DFT results

formula; symmetry; system; experiment; functional; remark; result
monoclinic In6P3AsSb2; Pm; -; -; SevenNet-0 (machine-learned potential); -; ΔEf -0.15 eV atom⁻¹
tetragonal Cd4HgTe5; I-4; -; -; MACE-MPA-0 (machine-learned potential); -; "Voigt–Reuss–Hill shear modulus 12.32 GPa; isotropic Young's modulus in the Voigt–Reuss–Hill (VRH) scheme 32.95 GPa; elastic constant C11 46.94 GPa; elastic constant C12 25.01 GPa; elastic constant C13 29.10 GPa; elastic constant C33 43.02 GPa"
Ba3WS6; Fm-3m; -; -; DFT (LDA); doubtful: it includes the strain energy of another functional's geometry; ΔEf -1.33 eV atom⁻¹
MnP-type PdSi; Pnma; -; volume 14.65 Å³/atom (diffraction); PET-OMat-S (machine-learned potential); -; volume per atom 15.1 Å^3/atom
NbPt3S6Se2; P2/m; -3% biaxial strain in the (100) plane; -; GFN1-xTB (tight binding); -; "average DOS within approximately ±0.4 eV of the Fermi level 0.664 states/eV per atom; strain energy 1.187 meV atom⁻¹; mean in-plane normal stress in the tension-positive convention -0.262 GPa"
lonsdaleite Si; -; -; band gap 1.2 eV (4-layer polytype, optical transmission); hybrid DFT (HSE06); -; calculated band gap 1.01 eV
monoclinic Zr2TaNbSi4; P2/m; -2% (100) biaxial strain; -; DFT (r2SCAN); -; calculated band gap 0.00 eV
MnCl2; P-3m1; -; -; DFT (LDA); not the ground state; "maximum site-projected spin moment 4.448 μ_B; total energy with respect to the R-3m structure -1.04 meV atom⁻¹"